[r²SCAN+rVV10] orthorhombic RbNb3O2N4 in #71: ρ = 4.95 g/cc, E_hull (compound itself excluded from the hull) = 37 meV atom⁻¹, cohesive energy = 6.23 eV atom⁻¹
[r2SCAN meta-GGA] PtBe2Al in I4/mmm: ρ = 8.68 g/cc, E_hull (compound itself excluded from the hull) = 172 meV atom⁻¹, cohesive energy = 4.75 eV atom⁻¹, D(EF) = 0.15 per eV per atom
[GGA-PBE] tetragonal LiBeN in #129: ΔEf = -0.84 eV atom⁻¹
[r2SCAN meta-GGA] rhombohedral NFO in #160: ρ = 5.35 g/cc, E_hull (compound itself excluded from the hull) = 84 meV atom⁻¹, cohesive energy = 5.12 eV atom⁻¹ [experimental value: NiFe2O4 (trevorite, Fd-3m): density = 5.35 g/cm³]
[PBEsol+DMFT at 600 K with a fixed double counting, paramagnetic] cubic CrFeAl2 in #225, double counting: fixed, kelvin: 600: charge gap of the paramagnetic DMFT solution = 0.0 eV, long-time local moment from DMFT = 2.9 μ_B, instantaneous local moment (DFT+DMFT) = 3.23 μ_B
[r²SCAN+U] monoclinic Fr2CoO3 in #12: ΔEf = -1.31 eV atom⁻¹
[r²SCAN+U+rVV10] orthorhombic NbNCl2 in #63: volume per atom = 26.3 Å3/atom
[r2SCAN meta-GGA] orthorhombic KPtBi in #62, nonmagnetic calculation: ΔEf = -0.38 eV atom⁻¹
[r²SCAN+rVV10] orthorhombic AsPO4 in #62: E_exf = 59.7 meV/Å^2
[r2SCAN meta-GGA] orthorhombic FeRuP in #62: modulus of rigidity = 105 GPa, tensile modulus = 271 GPa
[r2SCAN meta-GGA] tetragonal Cs5Au3Sn2 in #81: volume per atom = 48.5 Å3/atom
[r2SCAN meta-GGA] monoclinic Os2O5 in #15: ρ = 10.05 g/cc, E_hull (compound itself excluded from the hull) = -37 meV atom⁻¹, cohesive energy = 5.44 eV atom⁻¹
[HSE06 hybrid DFT] ilmenite-type magnesium metastannate in #148: volume per atom = 11.2 Å3/atom
[HSE06 hybrid DFT] KAuF4 in I4/mcm: calculated band gap = 4.61 eV
[r2SCAN meta-GGA] CeAg4Bi in F-43m: ρ = 9.75 g/cc, E_hull (compound itself excluded from the hull) = 202 meV atom⁻¹, cohesive energy = 3.15 eV atom⁻¹, D(EF) = 0.38 per eV per atom
[r²SCAN+D4] C2H2O4 in P21/c: ΔEf = -1.07 eV atom⁻¹ [experimental value: formation enthalpy = -827.5 kJ/mol (powder, 298.15 K, solution calorimetry)]
[DD-r²SCANH with spin-orbit coupling] orthorhombic LiSbS2 in #62: calculated band gap = 2.63 eV
[r2SCAN meta-GGA] rhombohedral Tl2Hf(BO3)2 in #166: ρ = 7.40 g/cc, cohesive energy = 6.11 eV atom⁻¹
[r2SCAN meta-GGA] monoclinic potassium nitrite in #8: total magnetic moment per atom = 0.00 μ_B/atom
[HSE06 hybrid DFT] cubic BeAl2S4 in #227: calculated band gap = 3.15 eV
[GGA-PBE] FeSc(BO3)2 in R-3: calculated band gap = 0.97 eV
[r2SCAN meta-GGA] orthorhombic BaNiVS3 in #63 (remark: the magnetic order is undecided): maximum atomic magnetic moment μ_max = 2.01 μ_B, saturation magnetization = 0.10 T, Fermi-level spin polarization magnitude = 100 %
[HSE06 hybrid DFT] orthorhombic PbBiO2Cl in #63: total magnetic moment per atom = 0.00 μ_B/atom
[HSE06 hybrid DFT] tetragonal Rb2MoBr6 in #139: calculated minimum direct energy gap = 1.21 eV
[r2SCAN meta-GGA] Ca2AsF in Pmmn: ρ = 3.25 g/cc, E_hull (compound itself excluded from the hull) = 34 meV atom⁻¹, cohesive energy = 4.40 eV atom⁻¹
[r2SCAN meta-GGA] monoclinic Ca2CrReO6 in #14: ρ = 6.15 g/cc, E_hull (compound itself excluded from the hull) = -9 meV atom⁻¹, cohesive energy = 5.82 eV atom⁻¹, D(EF) = 0.15 per eV per atom
[GGA-PBE] tetragonal NiIr4Cu4Zn in #85, nonmagnetic calculation: ΔEf = 0.01 eV atom⁻¹
[LAK] tetragonal LiMgP in #129: ΔEf = -0.72 eV atom⁻¹
[r²SCAN linear response] tetragonal Na5Co2S4Br in #107: linear-response magnon bandwidth W = 91 meV, Curie-Weiss temperature from linear response = -490 K, magnon velocity from linear response = 42.6 km/s, T_N^MFA (linear response) = 490 K
[r²SCAN+U] orthorhombic cobalt tetrafluoride in #64: maximum atomic magnetic moment μ_max = 2.26 μ_B, saturation magnetization = 0.00 T, energy of the lowest non-ferromagnetic order relative to the ferromagnetic state = -19.9 meV per magnetic atom
[r²SCAN+U+rVV10] cubic CrTi3O6 in #206: E_hull (compound itself excluded from the hull) = 6 meV atom⁻¹
[r2SCAN meta-GGA] Zr2Co4SnGe in R-3m: calculated band gap = 0.00 eV